DFT results

compound; symmetry; case; theory; result; expt.
Ga4GeSb2Te; I-42m; -; DFT-r2SCAN; "electron-phonon coupling strength calculated with r2SCAN for 0.1 added electrons per atom 0.79; α²F-weighted log-average phonon energy from r2SCAN with 0.1 excess electrons per atom 7.3 meV; superconducting critical temperature Tc at an electron doping of 0.1 per atom (anisotropic theory, r2SCAN) 3.7 K; r2SCAN superconducting transition temperature at a doping of 0.1 electrons per atom 3.6 K"; -
magnesium aluminate spinel; -; -; DFT-HSE06; "phonon thermal conductivity along a at room temperature from the BTE with HSE06 force constants 36.10 W/mK; HSE06 phonon thermal conductivity in the b direction at room temperature from Boltzmann transport theory 36.10 W/mK; phonon thermal conductivity along c at room temperature from Boltzmann transport calculations with the HSE06 hybrid functional 36.10 W/mK; mean free path above which phonons carry half of the heat at room temperature (Boltzmann transport, HSE06) 88.9 nm; Tr(κL)/3 of the isotope-pure crystal at room temperature from the phonon Boltzmann equation with HSE06 36.67 W/mK; HSE06-BTE ratio of four-phonon to total scattering for heat-conducting modes at room temperature 2.5 %"; thermal conductivity = 15.1 W/(m K) (spinel, ceramic), thermal conductivity = 15 W/(m K) (ceramic)
W5Si3; I4/mcm; -; DFT-r2SCAN; "ωp,mid/ωp,max (principal values) 1; integrated solar absorptance A_sol of an optically flat surface 39 %; visible light transmittance of a film 10 nm thick 22 %; plasmonic quality factor −ε1/ε2 at 250 nm 0.0323; optical reflectance for 250 nm light 47 %; reflectance contrast between polarisations at 250 nm 3 points"; -
Cr2Mn3Ga; P4/mmm; -; r2SCAN, from the optical spectrum; conduction-electron plasma energy 4.12 eV; -
Sc4GeSe3; Pm-3m; -; DFT-r2SCAN; ΔEf -1.7 eV per atom; -
beryllium aluminate; Pnma; -; DFT-r2SCAN; calculated bandgap 7.3 eV; band gap = 9.0 eV (chrysoberyl, single crystal)
double perovskite strontium yttrium niobate; -; gap: HSE06, wavelength: 589, thickness: 500; r2SCAN with independent particles and HSE06's gap; "spread in the absorption edge across light polarizations 0.03 eV; absorption coefficient at 589 nm 0.00 per μm; maximum theoretical power conversion efficiency (PCE) of a solar absorber layer 500 nm thick 0.0 %; independent-particle electronic dielectric constant 4.01; constringence 32.4"; -
Be2Ge2Sb3P; C2; carriers: both; DFT-HSE06; "HSE06 electron effective mass along the lightest direction 0.23 m_0; HSE06 electron effective mass along the heaviest direction 0.73 m_0; assured DOS mass md* for electrons from HSE06 0.34 m_0; HSE06 Fermi surface complexity factor for electrons 1; assured n-type complexity factor calculated with the HSE06 hybrid functional 1; min[E_CB2(k) − E_CB1(k)] for k near the CBM (HSE06) 0.05 eV"; -
NbW4; C2/m; -; r2SCAN, from the optical spectrum; conduction-electron plasma energy 7.09 eV; -
CaY2O2; I4/mmm; wavelength: 1550, thickness: 10; PBEsol, from the optical spectrum; conduction-electron plasma energy 2.87 eV; -
LiAlC2O6; R-3; temperature: 300, grain: 20; Boltzmann equation in PET-OMat, on a structure that the potential relaxed and DFT didn't; direction-averaged κL for 20 nm grains at room temperature from the phonon BTE with an MLIP 3.83 W/mK; -
Mg2Mn3O8; P63mc; -; Boltzmann equation in r2SCAN+U; "coherence fraction κC/κL at room temperature (r2SCAN+U, BTE) 2.21 %; average phonon linewidth-to-frequency ratio at room temperature from the Boltzmann transport equation with r2SCAN+U 0.76 %"; -
15R-zinc sulfide; R3m; -; Boltzmann equation in r2SCAN+rVV10; "r2SCAN BTE coherent share of κ_lat at room temperature 1.00 %; ratio of maximum to minimum directional lattice thermal conductivity at room temperature from the Boltzmann transport equation with the r2SCAN functional 1.01; lattice contribution to the thermal conductivity along the least conducting axis at room temperature, calculated by solving the BTE with the r²SCAN functional 34.62 W/mK; mean fractional phonon linewidth at room temperature from r²SCAN Boltzmann transport calculations 1.60 %; κl,avg (300 K, phonon BTE, r2SCAN) 34.69 W/mK"; ZnS (phase not stated): thermal conductivity = 27 W/(m K) (grade ZnS(m))
Ag2InGaO4; C2/m; -; DFT-HSE06; calculated minimum direct band gap 2.23 eV; -
ScHfSb; P4/nmm; wavelength: 775, thickness: 10; r2SCAN+rVV10, from the optical spectrum; conduction-electron plasma energy 3.44 eV; -
W2NiB2 (112) surface; Immm; spin polarisation off; DFT-r2SCAN; surface energy per unit area 3.2 J m-2; -
CaGaO(BO3); Ccc2; -; DD-RSH-CAM with spin-orbit coupling; calculated DD-RSH-CAM minimum direct gap minus fundamental gap 0.06 eV; -
cesium tetrafluoroaluminate; P-62m; -; DFT-r2SCAN; V/N 16 Å^3/atom; volume = 16.12 Å³/atom (diffraction)
calcium magnesium nitride; P-3m1; -; a fit to the RPA's screening (on r2SCAN's bands); range-separation parameter μ 1.32 Å⁻¹; -
La9In3C2; P-3m1; -; r2SCAN, with independent particles; "193 nm k value of the film 1.90; Re(ñ) of the film at 193 nm 1.00; thickness giving an optical density (OD) of 3 at a wavelength of 193 nm 59 nm"; -
MgZnO2; P3m1; -; DFT-r2SCAN; electronic contribution to the dielectric constant from r2SCAN 3.44; -
elpasolite Rb2KGaF6; -; -; DFT-r2SCAN; K0 43 GPa; -
LiPrSb; P4/nmm; -; DFT-r2SCAN; V/N 25 Å^3/atom; -
Hf6RePb2 (21-30) surface; P-62m; -; r2SCAN+rVV10; surface energy per unit area 1.8 J m-2; -